Crystal, Symmetry, System, Functional, Result, expt.
S₃Se₂Zn₅, Cm, "+3% [001] uniaxial strain, lateral dimensions fixed", PBE, calculated lowest direct band-gap energy E_dir 1.351 eV, -
BiFe₂O₆Sc, P4/mmm, -, PBEsol, lattice parameter a 5.286 Å; c 3.723 Å; calculated density 7.367 g/cc; mean nearest-neighbour distance 2.016 Å, -
C₇Gd₃Re, Cmcm, -, PBE+U, lattice parameter a 3.662 Å; b-axis lattice constant 13.17 Å; c 11.81 Å, -
LiGaMo2O8, P-1, -2.4% biaxial strain in the (010) plane, PET-MAD-S 1.6 (machine-learned potential), cell volume per atom 12.6 A^3/atom, "unstrained LiGaMo2O8 (P-1): volume = 12.93 Å³/atom (293 K, diffraction)"
BaHf₂O₆Sr, Fm3̄m, -3% (001) biaxial strain, HSE06@PBE, calculated energy band gap 5.40 eV, -
Mo₂N₃Nb, P6₃/mmc, -, PBE, electronic density of states near the Fermi level (within about 0.4 eV) 0.449 states/eV per atom, -
Ga₄SSe₃, P3m1, -, rev-vdW-DF2, effective mass of electrons 0.12 mₑ, -
Li2MnTa3O8, R3m, -, SevenNet-l3i5 (machine-learned potential), cell volume per atom 11.9 A^3/atom, -
D019 AlTi₃, -, uniaxial strain ∥ [0001]: -0.5%, PBEsol, calculated energy band gap 0.00 eV, "unstrained AlTi3 (P63/mmc): band gap = 0 eV (metallic, no gap)"
BiSbS2I2, Pmn21, +1.5% uniaxial strain along [100], LDA, cell volume per atom 28.1 A^3/atom, -
AlO₃Y, P3m1, -, PBE+U, effective mass of electrons 0.39 mₑ, -
MnSnBi, Fmmm, -2.25% biaxial strain in the (010) plane, LDA, net magnetization 0.95 μ_B/atom, -